First-principles data

Cd3Zn3NiMn [#38] was studied in PBEsol, where its density of states within about 0.4 eV of the Fermi level equals 0.420 states/eV per atom, its spin polarisation near the Fermi level equals -18.49 %, its largest spin moment on one atom equals 3.327 μB and its energy of mixing from MnNiZn6 and MnNiCd6 in the P4/mmm structure equals 68.82 meV/atom.
Within PET-OMat-S (machine-learned potential), Co4AgSe8 [F-43m] is found to have a longitudinal speed of sound in a polycrystal of 3.467 km/s, a transverse speed of sound in a polycrystal of 1.551 km/s and an elastic Debye temperature of 191.4 K.
The (11-20) surface of Rh2Co3Ni [P3m1] (3.9 Å film) was studied in r2SCAN (remark: doubtful: it includes the strain energy of another functional's geometry), where its surface energy equals 2.38 J/m2.
Within RS-DDH, weberite-type NbLa3O7 [#62] is found to have a theoretical widest gap near the Fermi level of 4.910 eV and a theoretical gap between filled and empty levels of 4.910 eV. In experiments on NbLa3O7 (phase not stated), the band gap is 3.9 eV (powder).
CoRh3Ti4 [#123] was studied in r2SCAN (remark: doubtful), where its spin polarisation near the Fermi level equals 6.40 %.
Within WC, the (100) NiBaSi surface [#129] (film thickness 10.0 Å) is found to have a work function of 2.75 eV.
Within HSE06, the (010) AlCuPt4Co2 surface [#8] (film thickness 6.8 Å) is found to have a density of states within about 0.2 eV of the Fermi level of 0.293 states/eV per atom, a spin polarisation near the Fermi level of -13.20 % and a largest spin moment on one atom of 2.536 μB.
Within HSE06, Zn substituting for Ga in BiGaTeO6 [P312] (1 in 6) is found to have a theoretical widest gap near the Fermi level of 3.435 eV and a theoretical gap between filled and empty levels of 0.000 eV. Experiment gives undoped BiGaTeO6 (P312) a band gap of 3.49 eV (298 K, UV-vis diffuse reflectance).
Within HSE06, the (11-20) ZrSc2N3 surface [#164] (film thickness 9.5 Å) is found to have a density of states within about 0.2 eV of the Fermi level of 0.202 states/eV per atom.
Within PBEsol, the (10-10) Ga4CuPt2Ba surface [#166] (film thickness 4.9 Å) is found to have a work function of 3.89 eV.
Within rMS-RPBEl, a neutral Al interstitial in Sc12TiAl3 [P4/mmm] (32-atom cell, from the pure elements) (remark: doubtful: it includes the strain energy of another functional's geometry) is found to have a formation energy of 1.61 eV.
the (100) Ti2Si surface [#140] (film thickness 9.1 Å) was studied in HSE06, where its theoretical band gap equals 0.00 eV.
Within PET-OMat-S (machine-learned potential), the (001) Pt5Rh2 surface [#12] (film thickness 6.1 Å) is found to have a surface energy of 2.09 J/m2.
A vanadium substitutional on Ti in 1T-TiS2 (1 out of 9) was studied in r2SCAN+D3(BJ), where its net spin moment of the cell equals 1.066 μB and its largest spin moment on one atom equals 1.010 μB.
the (10-10) PtTi6Te2 surface [#189] (film thickness 12.5 Å) was studied in HSE06, where its work function equals 3.83 eV.
Within PBEsol, the (001) Sn2AuPd8 surface [#12] (film thickness 12.1 Å) is found to have a theoretical band gap of 0.00 eV.
Within r2SCAN+SOC, a Ta substitutional on Sc (Ta(Sc)) in NiTiSc [#62] (1 out of 8) (remark: doubtful: it includes the strain energy of another functional's geometry) is found to have a substitution energy of 0.83 eV.
Sr2Zn2GeSn [P-6m2] was studied in PBEsol, where its elastic constant C33 equals 51.22 GPa, its elastic constant C44 equals 31.79 GPa, its Poisson's ratio (Hill average) equals 0.213, its longitudinal speed of sound in a polycrystal equals 4.075 km/s, its transverse speed of sound in a polycrystal equals 2.461 km/s and its elastic Debye temperature equals 275.0 K.
A two-dimensional crystal of Ga2RaBr6 [#146] (2L) was studied in mTASK (remark: doubtful), where its mean electron effective mass equals 3.39 m_e.
the (100) InAgGeO4 surface [#82] (film thickness 13.5 Å) was studied in SOGGA, where its electron affinity equals 6.22 eV.
Within r2SCAN, the (010) Zn2CdRb2S4 surface [#12] (film thickness 7.7 Å) is found to have an electron affinity of 2.89 eV.
Within r2SCAN+SOC, an Au substitutional on Ag (Au(Ag)) in Al4Cu3AgLa2 [#115] (1 out of 4) is found to have a density of states within about 0.4 eV of the Fermi level of 0.587 states/eV per atom.
Within PBEsol, the (001) LiPoO2Br surface [#11] (film thickness 21.5 Å) is found to have an ionization energy of 5.83 eV.
Within TM, a sheet of HfSTe [P3m1] (1 layer) is found to have an ionization energy of 4.70 eV.